Simulation summary

| Compound | Symmetry | Method | Volume per atom [Å^3/atom] | experiment |
|---|---|---|---|---|
| Lu(HSeO₃)(SeO₃)·2H₂O | P2₁2₁2₁ | r²SCAN+rVV10 | 11 | volume 11.24 Å³/atom (293 K, diffraction) |
| Y₄Sc₂C₃S₃ | C2/c | r²SCAN | 18 | - |
| LaSbO4 | P21/c | r²SCAN | 14 | - |
| AgAsO₃ | C2/m | r²SCAN | 12 | AgAsO3 (Pca21): volume 13.57 Å³/atom (diffraction) |
| La₄SiSb | C2/c | r²SCAN | 31 | - |
| SrHf₂F₁₀ | C2/c | r²SCAN | 15 | - |
| Sr₃Au₄ | R3̄ | r²SCAN | 27 | - |
| Cs2PtF6 | Fm-3m | r²SCAN | 20 | - |